Simulation summary

Compound, Space group, Case, measured, Functional, Remark, Result
anti-CdI2-type dititanium monoxide, -, uniaxially strained by +1% along [1-100], -, HSE06, -, "density of states within about 0.2 eV of the Fermi level 0.246 states/eV per atom; mean Fermi velocity 5.355 10⁵ m/s; energy relative to the unstrained cell 1.122 meV/atom; uniaxial stress, positive in tension 3.056 GPa"
CN2Ru2Ti, "Cm, #8", -, -, AM05, -, density of states within about 0.2 eV of the Fermi level 0.554 states/eV per atom
hafnium zirconium carbide (Hf2ZrC2), "R-3m, #166", -, -, HSEsol, -, density of states within about 0.2 eV of the Fermi level 0.382 states/eV per atom
PtTe, R-3m, -1.6% biaxial strain in the (0001) plane, -, LDA (VWN), -, density of states within about 0.2 eV of the Fermi level 0.463 states/eV per atom; mean Fermi velocity 7.962 10⁵ m/s
intermetallic TaFeRh2, "P4/mmm, #123", -, -, LDA, -, density of states within about 0.2 eV of the Fermi level 0.875 states/eV per atom; mean Fermi velocity 3.692 10⁵ m/s; spin polarisation near the Fermi level -17.31 %; largest spin moment on one atom 1.412 μB
D03 Fe3Ge, -, -, "Fe3Ge (Pm-3m): ordered moment 2.2 μB (for Fe, magnetization and Mossbauer spectroscopy)", r²SCAN, doubtful, density of states within about 0.2 eV of the Fermi level 0.789 states/eV per atom; largest spin moment on one atom 2.709 μB
cubic lutetium dihydride, -, applied [001]–[110] shear of +3%, -, optB88-vdW, -, density of states within about 0.2 eV of the Fermi level 0.198 states/eV per atom; mean Fermi velocity 7.038 10⁵ m/s; energy relative to the unstrained cell 2.306 meV/atom; shear stress 2.375 GPa
ruthenium aluminum silicide (Ru2AlSi), "Fm-3m, #225", uniaxially strained by -0.5% along [110], -, mTASK, -, density of states within about 0.2 eV of the Fermi level 0.358 states/eV per atom; mean Fermi velocity 7.280 10⁵ m/s
Ta2GeSi3, Amm2, -, -, HSE06, -, density of states within about 0.2 eV of the Fermi level 0.250 states/eV per atom
molybdenum nickel silicide (MoNi2Si2), "P4/mbm, #127", -, -, HSE06, -, density of states within about 0.2 eV of the Fermi level 0.098 states/eV per atom
calcium zinc silicide (CaZnSi), "Imma, #74", -, -, HSE06, -, density of states within about 0.2 eV of the Fermi level 0.256 states/eV per atom
CGe3, "R3m, #160", -, -, HSE06, -, density of states within about 0.2 eV of the Fermi level 0.104 states/eV per atom